Task: estimate the HSE06 result for Ge2 O7 Y2 (C2/m) (under biaxial strain of +1% in the (001) plane).
Answer: softest optical mode frequency at q = 0 (negative if unstable) 59.98 cm^-1

Task: estimate the SevenNet-0 (machine-learned potential) result for Ag1 Ga1 Mg6 (I4/mmm).
Answer: softest optical mode frequency at q = 0 (negative if unstable) 39.29 cm^-1

Task: estimate the r2SCAN result for Hf1 Sn1 Ti1 W1 (P4mm).
Answer: ρλ perpendicular to the c-axis 19.93 10⁻¹⁶ Ω m² and ρλ product along [001] 15.61 10⁻¹⁶ Ω m²

Task: estimate the PBEsol result for Lu2 Mo1 W1 (P4mm) (remark: without LO-TO splitting).
Answer: highest optical phonon frequency at Γ 236 cm^-1

Q: What does r2SCAN give for alpha-B (R-3m) (+1.5% uniaxial strain along [11-20])?
A: The static relative permittivity is 9.
Measurements on unstrained B (β-B, R-3m) find a static permittivity of 13 (at 0.5 MHz).

Q: What does r2SCAN+D3(BJ) give for Zn6SSe5 (P3m1)?
A: The me* is 0.15 m0.

Q: What does HSE06 give for C1 N2 Zn1 (C2/m)?
A: The computed band gap is 3.4 eV.
Measurements on C1 N2 Zn1 (I-42d) find a band gap of 4.32 eV (indirect gap).

Q: What does PET-OMat-S+D3(BJ) (machine-learned potential) give for As1 P1 Ru1 (Pmn2_1) (under biaxial strain of +3% in the (001) plane)?
A: The V/N is 16 Å3/atom.

Q: What does SevenNet-l3i5 (machine-learned potential) give for Al3 Co1 Ti2 (R-3m) (external pressure of 2 GPa)?
A: The softest optical mode frequency at q = 0 (negative if unstable) is 60.11 cm^-1.

Task: estimate the PBEsol result for Al1 Ga3 P1 Sb3 (R3m).
Answer: elastic stiffness constant C33 115.4 GPa, elastic stiffness constant C44 29.21 GPa, Voigt-Reuss-Hill Poisson ratio ν_VRH 0.265, HV (empirical estimate) 4.779 GPa, aggregate compressional wave velocity VP 4.474 km s⁻¹ and isotropic aggregate VS 2.529 km s⁻¹

Task: estimate the r2SCAN result for N1 Ta1 V1 (P-3m1).
Answer: phonon-limited basal-plane resistivity at 300 K 33.49 μΩ cm, phonon resistivity ρph parallel to c at T = 300 K 36.55 μΩ cm, electron-phonon coupling strength λ 0.587 and electronic mean free path at T = 300 K 3.698 nm

Q: What does rVV10 give for Al2P2Se5S (Cm) (remark: doubtful: the gap is so narrow that the bands may be crossed or inverted)?
A: The computed band gap is 0.1 eV.

Task: estimate the PET-OMat-S (machine-learned potential) result for Cl6 Hf1 Hg1 (R-3) (+4.5% uniaxial deformation along [0001]).
Answer: energy relative to the unstrained structure 4.920 meV atom⁻¹ and longitudinal stress in uniaxial tension (+) or compression (−) 1.316 GPa

Q: What does PBEsol give for Na4 P2 Ra1 (R-3m) (-3% uniaxial deformation along [1-100])?
A: The energy relative to the unstrained structure is 4.380 meV atom⁻¹ and the longitudinal stress in uniaxial tension (+) or compression (−) is -1.837 GPa.

Task: estimate the MS-B86bl result for Al6 Si5 (R-3c) (under biaxial strain of -0.8% in the (0001) plane).
Answer: energy relative to the unstrained structure 1.307 meV atom⁻¹ and mean in-plane stress σ∥ (positive = tensile) -1.343 GPa

Q: What does HSE12 give for Cu1 Hf1 W1 (P4/nmm)?
A: The V/N is 16 Å3/atom.

Q: What does SevenNet-l3i5 (machine-learned potential) give for Ag4 As1 O12 P1 Ta2 (P1)?
A: The V/N is 15 Å3/atom.

Task: estimate the SOGGA result for ZrPt2Zn (Fm-3m).
Answer: V/N 16 Å3/atom

Q: What does SOGGA give for Nb3 Pt2 Ti3 (Pmm2)?
A: The formation energy is -0.6 eV/atom.

Task: estimate the r2SCAN result for As1 Te2 (C2/m).
Answer: softest optical mode frequency at q = 0 (negative if unstable) 37.44 cm^-1

Q: What does OFR2 give for Nb5 Pb1 (Cmmm)?
A: The average DOS within approximately ±0.2 eV of the Fermi level is 0.837 states/eV per atom.

Task: estimate the PET-OMAD-S (machine-learned potential) result for ZrAuMg4 (P6/mmm).
Answer: elastic stiffness constant C11 119.3 GPa, elastic stiffness constant C12 37.09 GPa, elastic stiffness constant C13 30.20 GPa, elastic stiffness constant C33 166.8 GPa and elastic stiffness constant C44 -8.56 GPa

Task: estimate the HSE06 result for Al1 Rh1 Sr1 Zr1 (F-43m).
Answer: me* 0.26 m0

Q: What does PBEsol give for CsKAu2F8 (Imm2) (remark: without LO-TO splitting)?
A: The highest optical phonon frequency at Γ is 589 cm^-1.

Q: What does r2SCAN give for hcp Al (P6_3/mmc) (+1.6% uniaxial deformation along [0001])?
A: The average DOS within approximately ±0.2 eV of the Fermi level is 0.386 states/eV per atom, the average electron speed at the Fermi level is 15.37 10⁵ m/s and the longitudinal stress in uniaxial tension (+) or compression (−) is 1.403 GPa.

Q: What does r2SCAN+D3(BJ)-ATM give for Hg1 Se1 Te3 Zn3 (R3m)?
A: The formation energy is -0.5 eV/atom.

Q: What does rVV10 give for F6 N1 O2 P1 (C2/m)?
A: The softest optical mode frequency at q = 0 (negative if unstable) is 37.57 cm^-1.

Q: What does r2SCAN give for Al1 Ga1 N3 Sc1 (I4mm)?
A: The softest optical mode frequency at q = 0 (negative if unstable) is 121.5 cm^-1.

Task: estimate the PBEsol result for Pb2Sn2Se2TeS (Pmm2).
Answer: V/N 28 Å3/atom

Task: estimate the PBEsol result for Co1 Mo1 Si1 (P-62m) (in the unit cell of TiCoSi) (remark: doubtful: the average over energy may be far from the value at the Fermi level itself, and can even change the other way).
Answer: average DOS within approximately ±0.2 eV of the Fermi level 1.212 states/eV per atom

Task: estimate the r2SCAN result for Nb3 Ta2 (Fmmm).
Answer: formation energy 0.0 eV/atom

Task: estimate the MACE-MPA-0 (machine-learned potential) result for Mg6 Nb1 Pb3 Zr2 (C2/m).
Answer: bulk modulus B0 65 GPa